Computed values

Within PET-OMAD-S+D3(BJ) (machine-learned potential), C7H7FN2S [#2] (2 GPa) is found to have a V/N of 8.7 Å^3/atom. wurtzite-stannite Cu2CdSiS4 was studied in GGA-PBEsol, where its V/N equals 18.7 Å^3/atom. Experimentally, Cu2CdSiS4 (Pmn21) has a volume of 19.24 Å³/atom (diffraction). Within GGA-PBEsol, NbAuGa [#194] is found to have a V/N of 16.4 Å^3/atom. Within GGA-PBEsol, SiSe2 [#14] is found to have a V/N of 25.5 Å^3/atom. When SiSe2 (Ibam) is measured, the volume is 28.25 Å³/atom (diffraction). Ga4Al3As7 [#146] (6 GPa) was studied in PET-MAD-S 1.6 (machine-learned potential), where its V/N equals 21.2 Å^3/atom. Within r²SCAN+rVV10, GeSc4STe6 [#164] is found to have a V/N of 27.9 Å^3/atom. Pb3Ge3S2Se4 [#164] was studied in OFR2, where its V/N equals 24.1 Å^3/atom. C30H15IN9 [#1] (3 GPa) was studied in rVV10, where its V/N equals 10.2 Å^3/atom. When C30H15IN9 (P1) at ambient pressure is measured, the volume is 12.48 Å³/atom (293 K, diffraction). Within revTPSS, SnGeSi8 [Imm2] is found to have a V/N of 21.7 Å^3/atom. Within MS0, CdCu2I4 [#121] is found to have a V/N of 33.2 Å^3/atom. Cs3RbK2Bi2 [#156] was studied in PET-MAD-S 1.6 (machine-learned potential), where its V/N equals 52.8 Å^3/atom. Within HSE, NaFeSb2O6 [R3] (remark: not the ground state) is found to have a V/N of 14.2 Å^3/atom.